Calculations on Hf2TiSe3S3 (P1) (at 6 GPa) with HSE06+D3(BJ) yield a volume of 19.4 Å³/atom. Calculations on Ba3OS2 (P-3m1) with HSE06 hybrid DFT yield a volume of 28.4 Å³/atom. Calculations on GeSi5 (Imm2) (-2.25% uniaxial strain along [010]) with r2SCAN meta-GGA yield a volume of 20.2 Å³/atom. With r2SCAN meta-GGA, we obtain for GeC3 (Imm2) an average distance between C and its 4 nearest neighbours of 1.728 Å. Experiment gives unstrained YC2 (I4/mmm) a volume of 13.95 Å³/atom (diffraction). Calculations on CaC2-type YC2 (ε_[110] = -1%, uniaxial) with CHGNet 0.3.0 (machine-learned potential) yield a volume of 14.0 Å³/atom. Calculations on V2TaSn (Cmcm) ((001)-plane biaxial strain: -2.25%) with r2SCAN meta-GGA yield a density of states N(E) averaged over approximately EF ± 0.2 eV of 0.818 states/eV per atom, an E_strain of 16.72 meV atom⁻¹ and a mean biaxial stress (tension positive) of -7.409 GPa. With optB86b-vdW, we obtain for Mg2CdZn3S6 (P3m1) a computed band gap of 1.90 eV. With r2SCAN+rVV10, we obtain for hexagonal Ni3N ((10-10)-plane biaxial strain: +2.4%) a density of states N(E) averaged over approximately EF ± 0.2 eV of 0.572 states/eV per atom, an E_strain of 10.28 meV atom⁻¹ and a mean biaxial stress (tension positive) of 6.979 GPa. Calculations on Cd5STe4 (I-4) ([001]–[110] shear strain: +2.25%) with Stillinger-Weber (force field) yield a lowest q = 0 optical phonon frequency ν_opt (minus sign if imaginary) of 73.41 cm⁻¹. Calculations on LiCa2AsO (P4/mmm) with DFT (PBEsol) yield a Debye temperature from elastic constants of 506.9 K. With DFT (PBEsol), we obtain for Sn3PbS8 (R-3) a Debye temperature from elastic constants of 122.3 K. Calculations on Ni2CuAl (I4/mmm) ((001)-plane biaxial strain: +1%) with PET-OMat-S (machine-learned potential) (remark: without LO-TO splitting) yield a highest optical phonon frequency at Γ of 321 cm⁻¹. Calculations on Ag2ZnSiSe4 (Pc) with r2SCAN meta-GGA yield an average high-frequency dielectric constant of 6.884 and a long-wavelength index of refraction (isotropic average) of 2.624. Calculations on LaMgAg (I4/mmm) with PET-MAD-S 1.6 (machine-learned potential) (remark: doubtful: it relaxed to a cell whose proportions differ from the given one's by over 8%) yield an elastic stiffness c44 of 20.14 GPa, a Poisson's ratio νH in the Hill approximation of 0.328, an aggregate compressional wave velocity VP of 3.537 km s⁻¹, an isotropic aggregate VS of 1.791 km s⁻¹ and a Debye temperature from elastic constants of 201.7 K. Calculations on BaGe2Br6 (C2/m) with optB88-vdW (remark: doubtful: it includes the strain energy of another functional's geometry) yield a formation enthalpy of -1.39 eV/atom. Calculations on 2H-Au (ε = +1% along [11-20], all other strain components zero) with r2SCAN+D3(BJ) yield a density of states N(E) averaged over approximately EF ± 0.2 eV of 0.278 states/eV per atom and a Fermi-surface average of vF of 13.96 10⁵ m/s.